First-principles data

PBEsol predicts that InZnZrHf (I4/mmm) has a mean atomic volume of 19.3 A^3/atom.
r²SCAN+SOC gives ordered Sn0.5Si2.5N4 (Pm) a mean atomic volume of 11.3 A^3/atom.
Experiment gives ZnMoO4 (P-1) at ambient pressure a volume of 14.27 Å³/atom (diffraction). PET-OMat-S (machine-learned potential) predicts that ZnMoO4 (I41/a) (at 8 GPa) has a mean atomic volume of 10.7 A^3/atom.
r²SCAN predicts that ZrTiHf2O8 (Immm) has a mean atomic volume of 12.1 A^3/atom.
SOGGA predicts that Pd7Sb (Fm-3m) has a mean atomic volume of 15.0 A^3/atom.
HISS predicts that SrRu2GeAs (I4mm) (+2% biaxial strain in the (001) plane) has a mean atomic volume of 19.3 A^3/atom.
r²SCAN gives Rb2NaTiOF5 (I4mm) a mean atomic volume of 15.2 A^3/atom.
LDA gives WV4Ti (F-43m) a mean atomic volume of 13.6 A^3/atom.
HSE06 predicts that Zn2MgGe3As6 (C2) has a mean atomic volume of 23.4 A^3/atom.
PBEsol predicts that MoPd (Pmma) has a mean atomic volume of 14.7 A^3/atom.
When Au (Fm-3m) is measured, the volume is 16.96 Å³/atom (diffraction). LDA gives Au (gold) (Im-3m) a mean atomic volume of 16.7 A^3/atom.
When ZnSe (F-43m) is measured, the volume is 22.55 Å³/atom (diffraction). LDA predicts that ZnSe (zinc selenide) (R3m) has a mean atomic volume of 21.8 A^3/atom.
vdW-DF-C09 predicts that Nb2PtS4Se2 (C2/m) has a mean atomic volume of 19.4 A^3/atom.
r²SCAN predicts that TiVP (P-62m) has a mean atomic volume of 13.4 A^3/atom.
As measured, unstrained Ga2S3 (Cc) has a volume of 21.34 Å³/atom (294 K, diffraction). PBEsol gives monoclinic gallium(III) sulfide ((001) biaxial strain, ε = +1.2%) a mean atomic volume of 21.8 A^3/atom.
rVV10 predicts that Al2SrTe4 (I422) has a mean atomic volume of 33.9 A^3/atom.
Experimentally, HgSe (F-43m) has a volume of 28.07 Å³/atom (diffraction). PBEsol predicts that HgSe (mercury selenide) (P3221) has a mean atomic volume of 25.3 A^3/atom.
LDA predicts that MoCo2 (Fd-3m) (remark: doubtful) has a mean atomic volume of 11.3 A^3/atom.
PET-OMAD-S (machine-learned potential) gives PtMo3Hf2 (R-3m) a mean atomic volume of 17.3 A^3/atom.
PBEsol+SOC predicts that Cu2Pt (P-3m1) has a mean atomic volume of 12.8 A^3/atom.
SG4 gives InAlPtBa (Cm) a mean atomic volume of 26.0 A^3/atom.
HSE06 gives PbSeS (Pmn21) a mean atomic volume of 30.2 A^3/atom.
Stillinger-Weber (force field) predicts that ordered HgS0.375Se0.625 (R3m) has a mean atomic volume of 26.9 A^3/atom.
r²SCAN+rVV10 gives Mo3S3Se2Te (Cm) a mean atomic volume of 20.3 A^3/atom.